Task: estimate the r2SCAN meta-GGA result for cubic titanium niobium nitride (TiNb₃N₄) [No. 221].
Answer: net magnetization 0.00 Bohr magnetons per atom

Task: estimate the diffusion Monte Carlo on cohesion (with LDA's fixed nodes) result for Ca5P3H [P63/mcm].
Answer: E_coh (DMC) 3.56 eV atom⁻¹

In experiments on SnWO4 (Pnna), the volume is 13.65 Å³/atom (diffraction).
Task: estimate the r2SCAN meta-GGA result for orthorhombic tin(II) tungstate.
Answer: volume per atom 13.8 Å³/atom

Task: estimate the PBEsol+DMFT at 600 K with a fixed double counting, paramagnetic result for orthorhombic Fe-Co-Al compound Fe₁₄CoAl [No. 65].
Answer: band gap of the paramagnetic state from DMFT 0.0 eV, largest equal-time local moment ⟨m_z²⟩^(1/2) from dynamical mean-field theory (DMFT) 2.45 Bohr magnetons and DMFT long-time local moment along one axis in the paramagnetic state, maximum over sites 1.98 Bohr magnetons

Task: estimate the r2SCAN meta-GGA result for monoclinic Sr-Pd-Bi compound SrPd₂Bi₂ [No. 11].
Answer: formation energy -0.63 eV atom⁻¹

Q: What does r2SCAN+rVV10 give for monoclinic strontium aluminum arsenide (Sr₃Al₂As₄) [No. 15]?
A: The volume per atom is 26.6 Å³/atom.

Task: estimate the r2SCAN meta-GGA result for monoclinic tin iridium telluride (SnIrTe) [No. 14].
Answer: D_calc 10.65 g/cm³, formation energy with respect to competing phases 2 meV atom⁻¹ and E_coh 4.62 eV atom⁻¹

Q: What does r2SCAN meta-GGA give for La6CoIn2 [C2/m]?
A: The D_calc is 6.51 g/cm³, the formation energy with respect to competing phases is 15 meV atom⁻¹, the E_coh is 4.04 eV atom⁻¹ and the density of states at the Fermi level is 0.92 per eV per atom.

Q: What does r2SCAN meta-GGA give for monoclinic Ge1 Si1 Ti1 [No. 15]?
A: The bulk elastic modulus is 135 GPa.

Q: What does HSE06 hybrid DFT give for LiAlTiO4 [P4322]?
A: The theoretical smallest direct band-gap energy E_g,dir is 4.74 eV.

Q: What does HSE06+D3 give for orthorhombic Ge₃C₆O₆N₂H₁₄ [No. 18]?
A: The net magnetization is 0.00 Bohr magnetons per atom.

Task: estimate the r2SCAN meta-GGA result for orthorhombic Y-Co-Al compound Y₂Co₃Al₉ [No. 63].
Answer: D_calc 4.57 g/cm³, formation energy with respect to competing phases -5 meV atom⁻¹, E_coh 4.44 eV atom⁻¹ and density of states at the Fermi level 0.41 per eV per atom

Task: estimate the OFR2 result for V4Mn3Os [Pmmm].
Answer: volume per atom 12.1 Å³/atom

Q: What does r2SCAN meta-GGA give for orthorhombic Mn-Rh-Bi compound MnRhBi₃ [No. 65]?
A: The formation energy is -0.16 eV atom⁻¹.

Task: estimate the HSE06 hybrid DFT result for trigonal lithium cadmium vanadium fluoride (LiCdVF₆) [No. 163] (remark: the magnetic order is undecided).
Answer: net magnetization 0.22 Bohr magnetons per atom

Q: What does GGA-PBEsol give for SrPdSn3 [I4mm]?
A: The theoretical band-gap energy is 0.00 eV.

Task: estimate the r2SCAN+rVV10 result for delta-yttrium sesquisulfide.
Answer: net magnetization 0.00 Bohr magnetons per atom

Q: What does r2SCAN meta-GGA give for the (010) facet of orthorhombic manganese cobalt boride (MnCoB₃) [No. 63]?
A: The γ_surf is 1.64 J/m².

Task: estimate the r2SCAN meta-GGA result for tetragonal lanthanum platinum silicide (LaPtSi) [No. 109].
Answer: formation energy -1.25 eV atom⁻¹

Task: estimate the r2SCAN+D4 result for the (102̄) facet of monoclinic C₆N₄ (ethenetetracarbonitrile) [No. 14].
Answer: VBM depth below vacuum 8.34 eV

Q: What does r2SCAN+U give for tetragonal magnesium vanadium oxide (Mg₂VO₄) [No. 141]?
A: The volume per atom is 10.3 Å³/atom.

Experimentally, BaClF (P4/nmm) has a volume of 23.56 Å³/atom (diffraction).
Task: estimate the r2SCAN meta-GGA result for matlockite-type BaClF [P4/nmm].
Answer: volume per atom 23.4 Å³/atom

Q: What does r2SCAN meta-GGA give for orthorhombic manganese aluminum germanide (Mn₃Al₂Ge) [No. 65]?
A: The volume per atom is 13.9 Å³/atom.

As measured, Ag2 S3 Si1 (P21/c) has a density of 4.3988 g/cm³ (monoclinic, calculated from X-ray cell).
Q: What does r2SCAN meta-GGA give for monoclinic Ag2 S3 Si1 [No. 14]?
A: The D_calc is 4.38 g/cm³, the formation energy with respect to competing phases is 3 meV atom⁻¹ and the E_coh is 3.68 eV atom⁻¹.

Q: What does r2SCAN+rVV10 give for the (100) surface of C6H5OF [P21]?
A: The γ_surf is 0.20 J/m².

In the lab, Fe2TiO4 (spinel, Fd-3m) shows a bulk modulus of 147 GPa.
Q: What does r2SCAN+U give for Fe2TiO4 [C2/c]?
A: The bulk elastic modulus is 164 GPa.

Task: estimate the the RPA on formation and cohesion (on r2SCAN's orbitals) result for cubic Hf-Mn-Ni compound HfMnNi₄ [No. 216].
Answer: atomisation energy per atom within the random phase approximation (RPA) 4.67 eV atom⁻¹

Task: estimate the r2SCAN+rVV10 result for α-SrCN2 [Pnma].
Answer: elastic shear modulus 16 GPa and elastic modulus 44 GPa

Measurements on MgGa (I41/a) find a volume of 19.16 Å³/atom (diffraction).
Task: estimate the r2SCAN meta-GGA result for tetragonal Mg-Ga compound MgGa [No. 88].
Answer: volume per atom 19.0 Å³/atom

Experimentally, HgSe (F-43m) has a volume of 28.15 Å³/atom (diffraction).
Q: What does GGA-PBEsol give for wurtzite mercury(II) selenide?
A: The volume per atom is 28.9 Å³/atom.

Task: estimate the r2SCAN meta-GGA result for the (112) surface of SrPd2As2 [I4/mmm].
Answer: γ_surf 0.69 J/m²

Task: estimate the r2SCAN+rVV10 result for monoclinic Rb2 Se4 Te1 [No. 12].
Answer: elastic shear modulus 12 GPa and elastic modulus 30 GPa